Lattice constant a: theory against experiment

SrP (P-62m). Calculations give 8.001 Å with DFT (PBEsol) and 8.077 Å with DFT (r2SCAN). Measurements give 8.04 Å (diffraction).

TbOs2Si2 (I4/mmm). Calculations give 4.108 Å with DFT (PBEsol). Measurements give 4.122 Å (diffraction) and 4.134 Å (diffraction).

GdCo9Si4 (I4/mcm). Calculations give 7.708 Å with PBE+U. Measurements give 7.77 Å (polycrystal, powder X-ray diffraction) and 7.763 Å (polycrystal, 295 K, powder X-ray diffraction).

trigonal PuGa3. Calculations give 6.007 Å with DFT (PBEsol). In the lab it is 6.178 Å (β).

CsO3Br (R3m). Calculations give 6.427 Å with DFT (PBEsol), 6.576 Å with hybrid DFT (HSE06) and 6.507 Å with DFT (r2SCAN). Measurements give 6.506 Å (hexagonal) and 6.47 Å (G0_7 type).

MnFeAs (P4/nmm). Calculations give 3.657 Å with DFT (PBEsol) and 3.726 Å with DFT (PBE). Measurements give 3.735 Å (Cu2Sb type).

hexagonal Sc3In. Calculations give 6.435 Å with DFT (r2SCAN), 6.332 Å with DFT (PBEsol) and 6.241 Å with DFT (LDA). Experiment gives 6.421 Å (D0_19) and 6.42 Å (X-ray diffraction).

pyrochlore Bi2Pt2O7. Calculations give 10.42 Å with DFT (r2SCAN). Experiment gives 10.371 Å (pyrochlore, powder) and 10.36 Å (face-centred cubic).